First-principles data

crystal  space group  case  theory  remark  result  experiment
Fe5Al  #12  O_i  r²SCAN  -  E_bind (single O interstitial) 1.76 eV; volume change on inserting one O atom 8.8 Å³; net cell magnetic moment change ΔM for one added O atom 1.06 μ_B  -
LuCrO4  I41/amd  -  r²SCANh  -  mean atomic volume 12.6 Å³/atom  volume = 12.71 Å³/atom (diffraction)
Ni3In2Se2  R-3m  -  r²SCAN+rVV10  -  G 37 GPa; Young's modulus 98 GPa  -
MoSBr  F-43m  (100) surface  r²SCAN  -  ionization potential (IP) 5.13 eV  -
TiNiGa  #189  -  r²SCAN  the magnetic order is undecided  largest atomic magnetic moment 0.20 μ_B; magnetization 0.10 T; modulus of the electron spin polarization P(EF) 55 %; ferromagnetic stabilization energy relative to the lowest competing magnetic order 2 meV per magnetic atom  -
Sr2Mn3O8  #166  -  r²SCAN  -  B0 133 GPa  -
KSbO3  R-3  -  optB86b-vdW  -  formation energy -1.73 eV atom⁻¹  -
Ge2ON2  #36  -  HSE  -  mean atomic volume 13.9 Å³/atom  volume = 13.68 Å³/atom (diffraction)
Gd2S3-type yttrium oxide  #62  -  r²SCAN  -  formation energy -3.77 eV atom⁻¹  Y2O3 (cubic, Ia-3): formation enthalpy = -3.95 eV/atom (298 K)
HgZn3Te4  #215  -  HSE06 with spin-orbit coupling  -  minimum direct gap minus fundamental gap from HSE06 with spin-orbit coupling 0.00 eV; HSE06 band gap reduction due to spin-orbit coupling 0.31 eV  -
Co16InSi15  Fm-3m  -  r²SCAN  -  net magnetic moment μ 0.45 Bohr magnetons per atom  -
hcp yttrium  #194  -  r²SCAN  -  net magnetic moment μ 0.69 Bohr magnetons per atom  -